At the r²SCAN+rVV10 level, Co3GeTe2 in P63/mmc, #194 shows a volume per atom of 17.8 Å³ per atom.
At the r²SCAN+rVV10 level, Be2BO3H in R-3c, #167 (under biaxial strain of -3% in the (0001) plane) shows a volume per atom of 9.2 Å³ per atom.
According to GGA-PBEsol, Sr2RuAlO6 in Fm-3m, #225 (under biaxial strain of +2% in the (001) plane) (remark: not the ground state) has a volume per atom of 11.6 Å³ per atom.
According to r²SCAN, NpCl3 in P63/m has a volume per atom of 25.8 Å³ per atom. In the lab, NpCl3 (P63/m) shows a volume of 25.36 Å³/atom (diffraction).
At the PET-OMat-S+D3(BJ) (machine-learned potential) level, MgPbZnSe3 in P63mc, #186 (under 6 GPa) shows a volume per atom of 25.2 Å³ per atom.
At the r²SCAN level, IrCu in I41/amd, #141 shows a volume per atom of 13.0 Å³ per atom.
At the SevenNet-l3i5 (machine-learned potential) level, Li9BiSb2 in Immm, #71 (under biaxial strain of -0.75% in the (001) plane) shows a volume per atom of 17.9 Å³ per atom.
At the DFT-LDA level, CB4Cl6O in R3m, #160 (under 4 GPa) shows a volume per atom of 16.4 Å³ per atom. In the lab, CB4Cl6O (R3m) at ambient pressure shows a volume of 22.69 Å³/atom (292 K, diffraction).
At the r²SCAN level, Pb4Cd4S7Se in P3m1, #156 shows a volume per atom of 30.4 Å³ per atom.
According to GGA-PBEsol, SrMnZnSb in P4/nmm, #129 (remark: not the ground state) has a volume per atom of 23.5 Å³ per atom.
According to GGA-PBEsol, Ni2CuSn in Fm-3m (at 4 GPa) has a volume per atom of 12.5 Å³ per atom. Experiment gives Ni2CuSn (Fm-3m) at ambient pressure a volume of 13.05 Å³/atom (diffraction).
At the GGA-PBEsol level, AuCu2GaS4 in P1, #1 shows a volume per atom of 18.7 Å³ per atom.